DFT results

monoclinic ordered Ga$_{0.25}$Al$_{0.75}$N (Pm), (010)-plane biaxial strain: -1% by GGA-PBEsol → hole mass (harmonic mean over directions) 0.665 m_e, energy relative to the unstrained cell 2.632 meV/atom, mean in-plane stress, positive in tension -3.947 GPa
Au2AlGaSe2Te2, sheet by HSE06+D3(BJ) → computed band gap 0.72 eV
orthorhombic PtSrZn (Ima2), (001)-plane biaxial strain: -0.8% by SevenNet-l3i5 (machine-learned potential) → energy relative to the unstrained cell 0.814 meV/atom, mean in-plane stress, positive in tension -0.705 GPa
Zn3Ga2O6 (R3m) by GGA-PBE → mean electron mass 0.17 m_e
hexagonal SiO$_2$ (silicon(IV) oxide) (P6$_2$22), (10$\bar{1}$0)-plane biaxial strain: +3% by GGA-PBE → volume 14.4 Å³/atom; vs experimental value: unstrained SiO2 (P6222): volume 13.23 Å³/atom (diffraction)
trigonal AsIn$_3$PSb (P3m1) by r²SCAN (remark: without LO-TO splitting) → top optical phonon 304 cm-1
trigonal BaF$_6$GaLi (P$\bar{3}$1c) by SevenNet-0+D3(BJ) (machine-learned potential) → lowest optical phonon at the zone centre (negative if imaginary) 59.42 cm⁻¹
trigonal C$_6$Si$_5$Sn (P3m1) by GGA-PBE (remark: without LO-TO splitting) → top optical phonon 913 cm-1
tetragonal Al$_4$Ba (I4/mmm) by GGA-PBEsol → volume 22.9 Å³/atom
Hf3ZrO8 (P-4m2) by PET-OMat-S+D3(BJ) (machine-learned potential) → volume 11.1 Å³/atom
tetragonal ordered PbS$_{0.2}$Te$_{0.8}$ (I4/mmm) by PET-MAD-S 1.6 (machine-learned potential) → elastic constant C44 9.67 GPa, Poisson's ratio (Hill average) 0.282
orthorhombic Al$_2$InN$_3$ (Immm), using the GaAl$_2$N$_3$ cell parameters by PBE+D3(BJ) → mean electron mass 0.37 m_e
hexagonal AgNa$_5$Te$_3$ (P$\bar{6}$2m) by GGA-PBEsol (remark: doubtful) → hole mass (harmonic mean over directions) 0.792 m_e
trigonal Ga$_4$N$_3$P (P3m1), -4.5% equibiaxial strain in (10$\bar{1}$0), other strain components zero by GFN1-xTB (tight binding) → energy relative to the unstrained cell 42.79 meV/atom, mean in-plane stress, positive in tension -10.74 GPa
tetragonal ordered Na$_{0.6}$Li$_{0.4}$F (I4/mmm) by GGA-PBEsol → energy of formation -2.78 eV/atom
tetragonal CdN$_2$RbY (P$\bar{4}$m2) by PET-MAD-S 1.6 (machine-learned potential) → volume 23.7 Å³/atom
orthorhombic Ag$_3$Cu$_2$In$_2$Ni (Amm2) by LDA (remark: doubtful: it includes the strain energy of another functional's geometry) → energy of formation 0.01 eV/atom
α-MnTe (P63/mmc), +1.6% biaxial strain in the (0001) plane by GGA-PBE → largest spin moment on one atom 4.015 μB, energy relative to the unstrained cell 2.695 meV/atom, mean in-plane stress, positive in tension 1.187 GPa; vs experimental value: unstrained MnTe (NiAs type, P63/mmc): ordered moment 5 μB (for Mn)
monoclinic GeN$_4$SiZn$_2$ (Pc), (010)-plane biaxial strain: -1.5% by GGA-PBEsol → computed smallest direct gap 2.897 eV
half-Heusler AsCoTi, P = 10 GPa by r²SCAN+rVV10 (remark: without LO-TO splitting) → top optical phonon 322 cm-1
hexagonal ordered Ge$_{1.5}$Si$_{1.5}$N$_4$ (P$\bar{6}$) by HSE06@PBE → computed band gap 4.76 eV
rhombohedral ordered PbS$_{0.5}$Se$_{0.5}$ (R$\bar{3}$m) by LDA (remark: doubtful: it includes the strain energy of another functional's geometry) → energy of formation -0.65 eV/atom
trigonal Ge$_2$Pb$_3$Sn (P3m1) by GGA-PBEsol → volume 33.5 Å³/atom
monoclinic I$_3$P$_3$Sc$_8$ (C2/m) by GGA-PBE → shortest distance from Sc to its first shell of neighbours 2.580 Å, longest distance from Sc to its first shell of neighbours 3.311 Å